Sr5LuO12 (Cm), close pair / HSE06 / computed maximum gap around the Fermi energy: 4.218 eV / computed HOMO-LUMO energy gap ΔE_HL: 4.218 eV
defect chalcopyrite zinc selenogallate (I-4), Bi_Zn center, 1 in 5 / PBEsol / computed maximum gap around the Fermi energy: 1.451 eV / computed HOMO-LUMO energy gap ΔE_HL: 0.000 eV [measured: undoped ZnGa2Se4 (I-4): band gap = 2.47 eV (powder, 295 K, diffuse reflectance)]
triclinic bismuth chromium sulfide BiCrS3 (P-1) / rVV10 / computed maximum gap around the Fermi energy: 0.380 eV / computed HOMO-LUMO energy gap ΔE_HL: 0.380 eV
trigonal AgAlS2 (silver thioaluminate) (P3m1), Cr_Ag center, 1 in 9 / DD-r2SCANH / computed maximum gap around the Fermi energy: 2.098 eV / computed HOMO-LUMO energy gap ΔE_HL: 2.098 eV / net spin magnetic moment per cell: 5 Bohr magnetons / maximum local spin moment: 4.059 Bohr magnetons [measured: undoped AgAlS2 (chalcopyrite, I-42d): band gap = 3.13 eV]
In6AlP5Sb2 (R3m) / PBE0-1/3 / computed maximum gap around the Fermi energy: 1.360 eV / computed HOMO-LUMO energy gap ΔE_HL: 1.360 eV
Tl2ZrBr6 (C2/m), Pb substituting for Tl, 1 in 8 / r2SCAN / computed maximum gap around the Fermi energy: 2.719 eV / computed HOMO-LUMO energy gap ΔE_HL: 0.095 eV
β-B3Si / HSE06 / computed maximum gap around the Fermi energy: 2.159 eV / computed HOMO-LUMO energy gap ΔE_HL: 2.159 eV [measured: band gap = 2.0 eV (diffuse reflectance)]
O1-nickel(IV) oxide, Br_O center, 8.33% Br / r2SCAN+rVV10 / computed maximum gap around the Fermi energy: 0.624 eV / computed HOMO-LUMO energy gap ΔE_HL: 0.000 eV
tetragonal lithium zinc aluminum oxide LiZn2AlO4 (I-42m) / OFR2 / computed maximum gap around the Fermi energy: 2.523 eV / computed HOMO-LUMO energy gap ΔE_HL: 2.523 eV
orthorhombic MgAg2GeS4 (Pmn21) / OFR2 / computed maximum gap around the Fermi energy: 1.174 eV / computed HOMO-LUMO energy gap ΔE_HL: 1.174 eV
rhombohedral K3TaSeTe3 (R3m), Sb_Te center, 1 in 12 / HSE06 / computed maximum gap around the Fermi energy: 0.981 eV / computed HOMO-LUMO energy gap ΔE_HL: 0.730 eV / net spin magnetic moment per cell: 1 Bohr magnetons / maximum local spin moment: 0.322 Bohr magnetons
monoclinic Be2Sn2PAs3 (C2), Si_P center, 1 in 6 / HSE06 / computed maximum gap around the Fermi energy: 1.232 eV / computed HOMO-LUMO energy gap ΔE_HL: 0.000 eV